Calculated properties

## GeSi4C4Sn (I-4)
revM06 results
calculated minimum vertical band gap: 3.295 eV

## orthorhombic B5PAsSb3 (Imm2), at 1 gigapascals
HISS+SOC results
calculated minimum vertical band gap: 0.908 eV

## tetragonal RbClF (I4/mmm)
DD-r²SCANH results
calculated minimum vertical band gap: 6.989 eV

## monoclinic Cd2Sn3O8 (C2/m), at 1.5 gigapascals
vdW-DF2 results
calculated minimum vertical band gap: 0.641 eV

## tetragonal BaHfN2 (P4/nmm)
optPBE-vdW results
calculated minimum vertical band gap: 1.354 eV
experimental value: smallest direct gap 2.18 eV (298 K, diffuse reflectance)

## rhombohedral CaB2HfO6 (R-3c), (0001) biaxial strain, ε = -3.6%
hybrid DFT (HSE06) results
calculated minimum vertical band gap: 6.894 eV

## orthorhombic Na4Au2PAs (Amm2)
GW (G0W0 from r²SCAN) results
calculated minimum vertical band gap: 0.785 eV

## trigonal LaPtSbO6 (P312), (0001) biaxial strain, ε = +0.8%
hybrid DFT (HSE06) results
calculated minimum vertical band gap: 4.196 eV

## orthorhombic Ga2Al2PAs3 (Fmm2), +1.5% biaxial strain in (001), no Poisson relaxation
optB88-vdW results
calculated minimum vertical band gap: 1.038 eV

## brownmillerite Sr2In2O5 (Ima2), +1.2% biaxial strain in the (100) plane
DD-PBE0 results
calculated minimum vertical band gap: 3.107 eV

## PbTa2O6 (P4/mmm)
r²SCANh results
calculated minimum vertical band gap: 3.853 eV

## tetragonal AgZn2GaTe4 (I-42m)
GW (G0W0 from r²SCAN) results
calculated minimum vertical band gap: 1.851 eV

## tetragonal Ba2ZrTiN4 (P4mm)
LAK results
calculated minimum vertical band gap: 1.415 eV

## orthorhombic InAl2N3 (Imm2), +1% biaxial strain in (010), no Poisson relaxation
HSEsol results
calculated minimum vertical band gap: 2.880 eV

## tetragonal MgSc2SiN4 (I-42m)
hybrid DFT (HSE06) results
calculated minimum vertical band gap: 4.121 eV

## In3AlS6 (Cm), +3.6% shear strain between [100] and [010]
rSCAN results
remark: doubtful: the cells may differ in a second way, such as a distortion that only some of them made, so their differences needn't come from the stated change
calculated minimum vertical band gap: 1.338 eV

## tetragonal YGaP2 (P-4m2)
HSE06@PBE results
calculated minimum vertical band gap: 1.332 eV

## tetragonal AlB4N5 (I-4), (001) biaxial strain, ε = +3%
DSH results
calculated minimum vertical band gap: 7.156 eV

## GaAl2N3 (Immm), -2.4% uniaxial strain along [010], other dimensions held
hybrid DFT (HSE06) results
calculated minimum vertical band gap: 4.351 eV
experimental value: GaAl2N3 (alloy, P63mc): band gap 4.87 eV (film, optical transmittance and reflectance)

## tetragonal ordered Ge0.25Si0.75 (I-42d)
hybrid DFT (HSE06) results
calculated minimum vertical band gap: 1.189 eV

## tetragonal magnesium boronitride (P4/mmm), -2.4% strain applied along the [110] axis
hybrid DFT (HSE06) results
calculated minimum vertical band gap: 1.447 eV

## rock-salt sodium bromide, shear strain of +3.38% between the [110] and [001] directions
TM results
calculated minimum vertical band gap: 4.471 eV
experimental value: unstrained NaBr (Fm-3m): band gap 7.1 eV

## KNaTeBr6 (P312), +1% uniaxial strain along [11-20], other dimensions held
B3PW91 results
calculated minimum vertical band gap: 3.734 eV

## LiInTe2 (P-3m1)
DFT-LDA results
remark: doubtful: the gap is so narrow that the bands may be crossed or inverted
calculated minimum vertical band gap: 0.884 eV
experimental value: LiInTe2 (tetragonal, I-42d): band gap 1.5 eV (direct)

## tetragonal AgCd2AlTe4 (I-42m)
hybrid DFT (HSE06) results
calculated minimum vertical band gap: 1.761 eV

## rhombohedral ordered Ga0.4Al0.6N (R3m), -3.6% biaxial strain in (0001), no Poisson relaxation
hybrid DFT (HSE06) results
calculated minimum vertical band gap: 4.581 eV
experimental value: Ga0.4Al0.6N (alloy, wurtzite, P63mc): band gap 4.72 eV (film, 295 K, optical transmission)

## ScPbIO6 (P312)
hybrid DFT (HSE06) results
calculated minimum vertical band gap: 3.559 eV

## cubic tricopper phosphide (Pm-3m)
HSEsol results
calculated minimum vertical band gap: 1.237 eV

## Rb2Cu2HfS4 (C222), +3% uniaxial strain along [001], other dimensions held
r²SCAN+SOC results
calculated minimum vertical band gap: 2.565 eV

## hexagonal MgMoN2 (P63/mmc), shear strain of +6.75% between the [0001] and [11-20] directions
r²SCAN+D3(BJ) results
calculated minimum vertical band gap: 1.714 eV

## trigonal Sr2PbSe3 (P-3m1)
DFT (PBEsol) results
calculated minimum vertical band gap: 1.569 eV

## GaAlN2 (P-4m2), +0.8% biaxial strain in the (001) plane
r²SCANh results
calculated minimum vertical band gap: 3.944 eV